Relaxed structures from a DFT study of Cd on In's site in ZnInGaO4 (R3m)

They can include metastable forms and reference structures, such as a clean host or a free molecule. Learned potentials proposed many of the starting structures, and made any amorphous part.

A periodic cell (CdGa9In8O36Zn9, charge +1), relaxed in r2SCAN:
63
Lattice="-4.966 -8.6013 0 4.966 -8.6013 0 -1.6553 -4.7785 8.5883" pbc="T T T"
Zn -3.308 -5.738 0.012
Zn -1.65 -2.868 0.013
O 0.003 -15.296 0.546
O -1.652 -12.425 0.538
O -3.304 -9.561 0.541
O 0.005 -9.56 0.538
O 3.317 -9.558 0.544
O -1.645 -6.698 0.544
O 1.664 -6.695 0.55
O 0.012 -3.826 0.545
O 1.651 -12.421 0.551
O 0.001 -17.203 2.486
Ga 0.002 -15.292 2.524
O -1.654 -14.334 2.481
O 1.662 -14.333 2.468
Ga -1.657 -12.423 2.527
Ga 1.651 -12.421 2.541
O -3.315 -11.472 2.473
O -0.003 -11.466 2.482
O 3.313 -11.472 2.467
Ga -3.312 -9.555 2.523
Ga 0 -9.556 2.527
Ga 3.314 -9.556 2.525
O -1.653 -8.596 2.472
O 1.656 -8.604 2.484
Ga -1.653 -6.687 2.541
Ga 1.656 -6.691 2.529
O 0 -5.734 2.483
Ga -0.001 -3.826 2.544
O -1.702 -18.197 4.46
O -3.312 -15.29 4.469
O 0.008 -15.228 4.458
O -4.965 -12.425 4.477
O -1.657 -12.42 4.469
O 1.657 -12.423 4.475
O -3.256 -9.589 4.458
O -0.003 -9.559 4.469
O -1.654 -6.692 4.476
In -1.656 -14.325 5.539
In 1.646 -8.605 5.539
In 0 -5.733 5.549
Cd 0 -17.203 5.559
In 1.657 -14.332 5.561
In -3.307 -11.469 5.557
In 0.001 -11.469 5.557
In 3.311 -11.474 5.567
In -1.653 -8.605 5.554
O -1.721 -16.209 6.634
O -3.312 -13.382 6.619
O -0.006 -13.376 6.616
O -1.652 -10.513 6.62
O 1.65 -10.507 6.617
O 0 -7.641 6.618
O -1.653 -4.782 6.614
O -4.958 -10.585 6.656
O -3.249 -7.618 6.657
Zn -1.653 -16.249 8.577
Zn -3.307 -13.383 8.58
Zn 0.006 -13.382 8.58
Zn -1.645 -10.518 8.583
Zn 1.659 -10.516 8.581
Zn 0.004 -7.644 8.578
Zn -1.649 -4.781 8.572

A periodic cell (CdGa9In8O36Zn9, charge +1), relaxed in r2SCAN with forces of up to 0.41 eV/Å left:
63
Lattice="-4.966 -8.6013 0 4.966 -8.6013 0 -1.6553 -4.7785 8.5883" pbc="T T T"
Zn -0.004 -17.2 0.024
Zn -3.306 -11.478 0.012
Zn 3.314 -11.451 0.013
Zn 1.648 -8.599 0.001
Zn 1.289 -14.114 0.191
O -0.139 -15.306 0.585
O -1.645 -12.437 0.555
O 1.596 -12.276 0.569
O -3.319 -9.566 0.56
O -0.039 -9.495 0.566
O 3.307 -9.545 0.572
O 1.572 -6.687 0.557
O -0.002 -3.815 0.561
O 1.691 -14.343 2.33
O -1.681 -8.446 2.367
O -0.14 -5.765 2.384
O 0.003 -17.203 2.536
O -1.713 -14.343 2.506
Ga -1.652 -12.433 2.509
Ga 1.626 -12.378 2.524
O -3.314 -11.48 2.517
O 3.307 -11.48 2.53
O -0.023 -11.423 2.533
Ga 3.319 -9.562 2.539
Ga -3.306 -9.545 2.532
Ga -0.016 -9.507 2.517
O 1.671 -8.606 2.519
Ga 1.601 -6.696 2.512
Ga -0.011 -3.825 2.516
Ga -0.052 -15.292 2.557
Ga -1.719 -6.646 2.817
O -3.38 -15.278 4.437
O 0.071 -15.165 4.434
O -1.59 -12.472 4.441
O 1.638 -12.513 4.44
O -0.019 -9.512 4.449
O -1.661 -18.257 4.502
O -4.945 -12.417 4.504
O -3.187 -9.618 4.463
O -1.658 -6.66 4.632
In 3.251 -11.545 5.433
Cd 0.044 -17.186 5.507
In -1.627 -14.375 5.497
In -3.177 -11.528 5.459
In 0.026 -11.479 5.491
In 1.668 -8.603 5.522
In -1.635 -8.621 5.646
In 1.634 -14.346 5.699
In 0.036 -5.735 5.657
O -1.717 -16.228 6.594
O -3.239 -13.435 6.566
O -0.008 -13.361 6.633
O -1.548 -10.542 6.578
O 1.697 -10.548 6.579
O 0.036 -7.662 6.644
O -1.631 -4.715 6.64
O -3.234 -7.637 6.673
O -4.33 -10.883 7.195
O -3.52 -11.361 8.449
Zn -1.73 -16.146 8.531
Zn -3.35 -13.403 8.524
Zn -1.671 -10.467 8.526
Zn 1.541 -10.514 8.548

A periodic cell (CdGa9In8O36Zn9, charge +1, atomic moments summing to 1.8 μB), relaxed in r2SCAN with forces of up to 0.14 eV/Å left:
63
Lattice="-4.966 -8.6013 0 4.966 -8.6013 0 -1.6553 -4.7785 8.5883" pbc="T T T"
Zn 1.65 -14.333 0.035
Zn 3.307 -11.464 0.028
Zn 0.003 -5.735 0
O -0.013 -15.29 0.538
O -1.656 -12.425 0.544
O -3.31 -9.559 0.548
O 0.003 -9.555 0.544
O 3.304 -9.549 0.538
O -1.65 -6.692 0.546
O 1.642 -12.411 0.556
O 1.655 -6.689 0.56
O -0.002 -3.824 0.551
O 0.002 -17.201 2.495
Ga -0.004 -15.295 2.515
O -1.651 -14.333 2.503
O 1.655 -14.336 2.453
Ga -1.656 -12.42 2.523
Ga 1.647 -12.415 2.534
O -3.317 -11.47 2.487
O -0.005 -11.462 2.5
O 3.313 -11.46 2.469
Ga -3.311 -9.557 2.521
Ga -0.001 -9.554 2.524
Ga 3.315 -9.546 2.515
O -1.656 -8.595 2.489
O 1.659 -8.602 2.504
Ga -1.655 -6.689 2.544
Ga 1.654 -6.686 2.529
O -0.007 -5.728 2.499
Ga -0.001 -3.819 2.549
O -1.69 -18.184 4.467
O -3.321 -15.285 4.474
O 0.007 -15.241 4.464
O -4.973 -12.41 4.489
O -1.663 -12.415 4.469
O 1.655 -12.424 4.468
O -3.269 -9.583 4.47
O -0.008 -9.553 4.47
O -1.672 -6.687 4.484
In -1.667 -14.313 5.534
In -0.009 -11.462 5.545
In 1.633 -8.598 5.538
Cd -0.004 -17.199 5.556
In 1.653 -14.317 5.567
In -3.304 -11.472 5.563
In 3.297 -11.474 5.569
In -1.649 -8.602 5.554
In -0.008 -5.728 5.553
O -1.719 -16.206 6.629
O -3.321 -13.377 6.622
O -0.012 -13.371 6.606
O -1.66 -10.505 6.622
O 1.644 -10.504 6.605
O -0.01 -7.636 6.62
O -1.659 -4.776 6.618
O -4.968 -10.553 6.662
O -3.277 -7.621 6.657
Zn -1.659 -16.245 8.578
Zn -3.313 -13.384 8.586
Zn -0.005 -13.371 8.572
Zn 1.645 -10.512 8.572
Zn -0.001 -7.644 8.586
Zn -1.652 -4.781 8.583

A periodic cell (CdGa25In24O100Zn25, charge +1), relaxed in r2SCAN with forces of up to 0.14 eV/Å left:
175
Lattice="-8.2766 -4.7785 8.5883 0 9.557 8.5883 -8.2766 4.7785 -8.5883" pbc="T T T"
Ga -9.913 3.815 -6.032
Ga -6.613 3.813 -6.023
O -8.268 4.775 -6.014
Ga -8.288 6.699 -6.044
O -6.557 3.749 -4.079
O -9.948 3.754 -4.059
O -8.272 6.825 -4.139
In -10.016 1.851 -3.147
In -6.469 1.855 -3.104
In -3.233 1.905 -3.063
Cd -8.239 4.833 -3.056
In -9.924 7.648 -3.051
In -13.26 1.916 -3.031
In -11.579 4.79 -3.048
In -4.942 4.784 -3.04
In -6.616 7.65 -3.02
In -8.266 10.506 -3.034
O -11.566 2.85 -1.984
O -4.83 2.863 -2.027
O -10.009 5.776 -1.968
O -8.275 8.617 -1.959
O -6.519 5.777 -1.948
O -7.579 2.479 -1.342
O -6.768 2.007 -0.114
Zn -4.901 2.928 -0.087
Zn -14.916 2.853 0.049
Zn -11.661 2.881 -0.013
Zn -1.656 2.86 -0.006
Zn -13.232 5.736 0.048
Zn -9.985 5.824 -0.029
Zn -6.605 5.774 -0.016
Zn -11.572 8.631 0.017
Zn -8.266 8.632 -0.004
Zn -9.917 11.476 -0.01
Zn -8.58 3.076 0.233
O -3.332 1.902 0.549
O -13.251 1.895 0.574
O -10.028 1.897 0.59
O -11.563 4.774 0.583
O -4.964 4.787 0.557
O -8.31 4.918 0.598
O -9.918 7.692 0.594
O -6.627 7.673 0.58
O -8.27 10.536 0.579
O -6.618 0.146 2.365
O -5.087 2.812 2.357
O -8.229 2.859 2.386
Ga -11.576 -0.952 2.527
Ga -8.253 -0.923 2.514
Ga -4.964 -0.914 2.526
O -13.235 -0.005 2.527
O -9.911 0.008 2.51
O -3.29 -0.003 2.542
Ga -13.246 1.909 2.545
Ga -3.341 1.909 2.515
O -14.891 2.869 2.485
O -11.589 2.875 2.544
O -1.695 2.861 2.493
Ga -14.895 4.776 2.541
Ga -4.976 4.766 2.521
Ga -1.662 4.77 2.531
O -13.237 5.74 2.503
O -6.611 5.74 2.523
O -3.323 5.718 2.514
Ga -3.302 7.634 2.524
Ga -13.238 7.652 2.537
Ga -6.611 7.658 2.532
O -11.59 8.615 2.513
O -4.948 8.593 2.504
Ga -11.607 10.524 2.512
Ga -8.262 10.529 2.539
Ga -4.931 10.504 2.504
O -6.595 11.446 2.542
Ga -9.96 1.9 2.572
Ga -11.584 4.787 2.55
Ga -8.274 4.836 2.575
O -9.936 5.762 2.57
Ga -9.928 7.676 2.552
O -8.266 8.633 2.572
O -9.932 11.452 2.562
Ga -6.653 1.945 2.826
O -4.864 10.464 4.448
O -11.536 -0.941 4.464
O -8.202 -0.916 4.465
O -5.011 -0.916 4.478
O -13.233 1.919 4.482
O -9.872 1.949 4.49
O -3.38 1.943 4.458
O -8.269 4.732 4.496
O -4.966 4.713 4.467
O -14.886 4.786 4.483
O -11.585 4.788 4.495
O -1.651 4.784 4.475
O -13.244 7.642 4.484
O -6.604 7.624 4.469
O -3.273 7.621 4.469
O -9.929 7.678 4.501
O -11.657 10.485 4.461
O -8.254 10.589 4.544
O -6.636 1.93 4.649
In -8.249 -2.865 5.549
In -9.905 0.007 5.543
In -6.606 5.728 5.544
In -3.291 5.72 5.538
In -8.252 8.603 5.545
In -4.91 8.56 5.525
In -11.592 2.875 5.557
In -13.244 5.735 5.569
In -9.933 5.746 5.551
In -14.891 8.599 5.561
In -11.605 8.589 5.571
In -1.625 8.591 5.555
In -6.615 -0.012 5.683
In -8.294 2.888 5.709
In -4.94 2.879 5.678
O -6.553 9.478 6.548
O -9.875 -1.904 6.608
O -11.547 0.968 6.601
O -13.234 3.835 6.623
O -3.277 3.84 6.64
O -9.957 3.851 6.648
O -14.894 6.695 6.624
O -11.581 6.697 6.625
O -8.27 6.688 6.602
O -4.942 6.66 6.603
O -1.641 6.687 6.616
O -3.268 9.543 6.605
O -13.244 9.561 6.628
O -9.924 9.594 6.597
O -6.61 -1.934 6.657
O -8.289 0.946 6.67
O -4.942 0.942 6.665
O -6.61 3.856 6.669
Zn -6.622 9.504 8.503
Zn -8.285 0.949 8.64
Zn -11.579 0.96 8.568
Zn -13.236 3.824 8.585
Zn -9.936 3.829 8.62
Zn -6.611 3.842 8.639
Zn -14.887 6.695 8.588
Zn -11.568 6.698 8.591
Zn -8.268 6.692 8.573
Zn -4.961 6.713 8.572
Zn -16.542 9.547 8.592
Zn -13.251 9.544 8.599
Zn -3.277 9.547 8.566
Zn -9.932 9.561 8.566
O -11.584 2.859 9.149
O -13.226 5.741 9.14
O -9.911 5.745 9.149
O -11.575 8.612 9.147
O -8.27 8.617 9.126
O -4.964 8.636 9.143
O -8.296 -2.886 9.169
O -9.945 -0.012 9.152
O -6.617 -0.001 9.153
O -8.271 2.873 9.151
O -4.947 2.879 9.153
O -6.609 5.763 9.153
O -3.308 5.767 9.151
O -14.901 8.593 9.182
O -1.641 8.596 9.177
O -8.279 0.953 11.089
Ga -8.272 2.868 11.121
O -9.925 3.827 11.089
O -6.615 3.838 11.088
Ga -9.908 5.744 11.111
Ga -6.613 5.754 11.119
O -11.56 6.697 11.089
O -8.258 6.727 11.095
O -4.97 6.735 11.097
O -8.259 2.864 13.066
O -9.879 5.727 13.056
O -6.614 5.737 13.066
O -8.258 4.779 15.211

A periodic cell (CdGa9In8O36Zn9, charge +1), relaxed in HSE06 with forces of up to 0.14 eV/Å left:
63
Lattice="-4.966 -8.6013 0 4.966 -8.6013 0 -1.6553 -4.7785 8.5883" pbc="T T T"
Zn 3.3 -11.449 0.001
Zn 4.949 -8.594 0.004
Zn 1.646 -2.863 0.01
Zn 1.352 -14.158 0.228
O -0.12 -15.305 0.602
O -1.66 -12.432 0.551
O 1.591 -12.303 0.576
O -3.326 -9.547 0.572
O -0.044 -9.504 0.572
O 3.306 -9.544 0.578
O 1.584 -6.681 0.567
O -0.014 -3.816 0.564
O 1.707 -14.35 2.349
O -1.68 -8.453 2.398
O -0.131 -5.757 2.412
O -1.709 -14.338 2.508
Ga -1.659 -12.43 2.503
Ga 1.622 -12.379 2.522
O -3.321 -11.477 2.51
O 3.302 -11.48 2.535
O -0.028 -11.428 2.524
Ga 3.313 -9.561 2.542
Ga -3.31 -9.542 2.542
Ga -0.015 -9.511 2.525
O 1.669 -8.605 2.512
Ga 1.609 -6.695 2.519
Ga -0.015 -3.822 2.516
O -0.003 -17.204 2.564
Ga -0.052 -15.295 2.56
Ga -1.701 -6.652 2.823
O -3.377 -15.287 4.44
O 0.06 -15.154 4.433
O -1.601 -12.462 4.445
O 1.62 -12.508 4.436
O -1.665 -18.249 4.51
O -4.953 -12.399 4.511
O -3.204 -9.616 4.473
O -0.013 -9.512 4.454
O -1.666 -6.656 4.637
In 3.227 -11.546 5.409
Cd 0.036 -17.161 5.474
In -1.633 -14.375 5.498
In -3.189 -11.521 5.463
In 0.027 -11.476 5.497
In 1.665 -8.605 5.536
In -1.642 -8.618 5.636
In 0.029 -5.733 5.64
In 1.625 -14.343 5.694
O -3.248 -13.444 6.545
O -1.714 -16.227 6.582
O -0.014 -13.361 6.625
O -1.541 -10.532 6.56
O 1.695 -10.55 6.574
O 0.025 -7.654 6.634
O -1.639 -4.712 6.617
O -3.247 -7.634 6.655
O -4.259 -10.915 7.239
O -3.485 -11.37 8.425
Zn -1.727 -16.165 8.528
Zn -3.349 -13.431 8.501
Zn -1.632 -10.451 8.503
Zn 1.565 -10.513 8.548
Zn -0.016 -13.373 8.587

A periodic cell (CdGa9In8O36Zn9, net moment 1 μB), relaxed in HSE06:
63
Lattice="-4.966 -8.6013 0 4.966 -8.6013 0 -1.6553 -4.7785 8.5883" pbc="T T T"
Zn 0.017 -11.48 0.011
Zn -3.307 -5.751 0
Zn -1.649 -2.866 0.006
O -1.649 -12.416 0.55
O -0.011 -15.293 0.57
O 1.66 -12.428 0.554
O -3.318 -9.551 0.551
O 0.001 -9.568 0.55
O 3.309 -9.551 0.564
O -1.641 -6.703 0.558
O 1.656 -6.693 0.552
O 0.009 -3.826 0.557
O 0 -17.197 2.533
Ga 0 -15.277 2.533
O -1.667 -14.321 2.501
O 1.674 -14.334 2.491
Ga -1.657 -12.414 2.524
Ga 1.666 -12.427 2.533
O -3.311 -11.459 2.501
O 0.008 -11.473 2.51
O 3.321 -11.471 2.493
Ga -0.004 -9.563 2.52
Ga 3.312 -9.555 2.528
Ga -3.319 -9.55 2.517
O -1.657 -8.609 2.505
O 1.648 -8.603 2.505
Ga -1.646 -6.695 2.525
Ga 1.656 -6.69 2.517
O 0.007 -5.736 2.509
Ga 0.007 -3.826 2.53
O -1.704 -18.184 4.469
O -3.302 -15.301 4.471
O 0.001 -15.199 4.454
O -4.959 -12.435 4.472
O -1.664 -12.399 4.474
O 1.663 -12.416 4.48
O -3.286 -9.57 4.482
O -0.015 -9.561 4.472
O -1.646 -6.698 4.472
Cd 0.01 -17.21 5.541
In -1.644 -14.315 5.496
In 1.651 -14.337 5.534
In 0 -11.469 5.548
In 1.64 -8.616 5.508
In 0.004 -5.738 5.538
In -3.319 -11.476 5.574
In 3.319 -11.47 5.561
In -1.652 -8.597 5.559
O -1.674 -16.236 6.61
O -3.294 -13.409 6.593
O -0.007 -13.372 6.599
O -4.97 -10.617 6.632
O -1.652 -10.509 6.603
O 1.646 -10.503 6.601
O -3.26 -7.612 6.624
O 0.02 -7.648 6.596
O -1.658 -4.792 6.594
Zn -3.311 -13.384 8.573
Zn -0.001 -13.38 8.574
Zn 3.304 -13.373 8.572
Zn -1.654 -10.515 8.579
Zn 1.653 -10.511 8.579
Zn -0.001 -7.641 8.579

A periodic cell (CdGa9In8O36Zn9, charge +1), relaxed in DD-RSH-CAM with forces of up to 0.13 eV/Å left:
63
Lattice="-4.966 -8.6013 0 4.966 -8.6013 0 -1.6553 -4.7785 8.5883" pbc="T T T"
Zn 3.298 -11.45 0.003
Zn 1.638 -8.593 0.006
Zn 4.947 -8.589 0.008
Zn 1.644 -2.861 0.015
Zn 1.405 -14.19 0.263
O -0.107 -15.299 0.615
O -1.663 -12.43 0.559
O 1.593 -12.318 0.587
O -3.327 -9.544 0.581
O -0.044 -9.512 0.58
O 3.306 -9.544 0.588
O 1.592 -6.677 0.575
O -0.016 -3.816 0.573
O 1.714 -14.354 2.361
O -1.68 -8.455 2.41
O -0.129 -5.755 2.422
O -1.709 -14.335 2.506
Ga -1.664 -12.427 2.505
Ga 1.621 -12.378 2.521
O -3.325 -11.475 2.506
O 3.3 -11.479 2.535
O -0.03 -11.43 2.52
Ga 3.307 -9.559 2.542
Ga -3.312 -9.542 2.545
Ga -0.014 -9.514 2.526
O 1.664 -8.602 2.505
Ga 1.611 -6.694 2.52
Ga -0.017 -3.82 2.518
O -0.007 -17.203 2.569
Ga -0.055 -15.293 2.56
Ga -1.692 -6.656 2.833
O -3.376 -15.287 4.436
O 0.051 -15.144 4.428
O -1.607 -12.458 4.444
O 1.609 -12.505 4.427
O -1.676 -18.25 4.504
O -4.957 -12.39 4.512
O -3.209 -9.62 4.473
O -0.012 -9.513 4.452
O -1.668 -6.655 4.638
Cd 0.031 -17.144 5.449
In 3.207 -11.553 5.387
In -1.638 -14.369 5.495
In -3.185 -11.523 5.467
In 0.022 -11.477 5.494
In 1.658 -8.601 5.533
In -1.644 -8.615 5.628
In 0.025 -5.734 5.629
In 1.621 -14.339 5.685
O -3.258 -13.448 6.534
O -1.539 -10.523 6.549
O -1.722 -16.222 6.573
O -0.015 -13.361 6.618
O 1.689 -10.549 6.563
O 0.019 -7.65 6.626
O -3.247 -7.626 6.645
O -1.645 -4.711 6.605
O -4.234 -10.928 7.249
O -3.463 -11.38 8.418
Zn -1.719 -16.178 8.533
Zn -3.346 -13.442 8.498
Zn -1.618 -10.447 8.499
Zn 1.579 -10.512 8.555

A periodic cell (CdGa9In8O36Zn9, net moment 1 μB), relaxed in DD-RSH-CAM:
63
Lattice="-4.966 -8.6013 0 4.966 -8.6013 0 -1.6553 -4.7785 8.5883" pbc="T T T"
Zn 0.02 -11.48 0.187
O -0.01 -15.296 0.588
O -1.659 -12.433 0.569
O 1.678 -12.438 0.575
O -3.313 -9.556 0.557
O 0.006 -9.549 0.569
O 3.309 -9.547 0.587
O -1.648 -6.69 0.564
O 1.662 -6.694 0.565
O 0.004 -3.83 0.564
Ga 0.001 -15.29 2.541
O -1.665 -14.33 2.525
O 1.665 -14.343 2.51
Ga -1.668 -12.423 2.522
Ga 1.68 -12.438 2.549
O -3.313 -11.482 2.469
O 0.011 -11.474 2.461
O 3.323 -11.472 2.51
Ga -3.291 -9.568 2.523
Ga 3.31 -9.559 2.541
Ga -0.007 -9.546 2.523
O -1.645 -8.592 2.47
O 1.646 -8.595 2.526
Ga -1.647 -6.692 2.524
Ga 1.655 -6.69 2.516
O 0.011 -5.74 2.508
Ga 0.007 -3.828 2.524
O 0.011 -17.209 2.554
O -3.18 -9.632 4.429
O -1.732 -18.176 4.476
O -3.292 -15.302 4.48
O -0.022 -15.217 4.476
O -4.954 -12.436 4.467
O -1.65 -12.38 4.454
O 1.657 -12.425 4.483
O -0.036 -9.584 4.454
O -1.639 -6.694 4.466
Cd 0.071 -17.243 5.436
In -1.65 -14.261 5.443
In 1.594 -8.643 5.443
In 1.658 -14.343 5.548
In 3.318 -11.465 5.548
In -0.003 -5.732 5.537
In -3.317 -11.456 5.552
In 0 -11.468 5.558
In -1.669 -8.601 5.552
O -3.291 -13.397 6.572
O -0.012 -13.372 6.587
O -4.976 -10.594 6.611
O -1.647 -10.516 6.605
O 1.643 -10.504 6.587
O 0.027 -7.653 6.572
O -3.243 -7.594 6.611
O -1.655 -4.777 6.59
O -1.83 -16.144 6.727
Zn -3.31 -13.375 8.572
Zn 0.003 -13.379 8.572
Zn 3.308 -13.379 8.579
Zn -4.965 -10.529 8.577
Zn -1.654 -10.514 8.58
Zn 1.656 -10.516 8.573
Zn -3.296 -7.639 8.577
Zn -0.004 -7.648 8.572
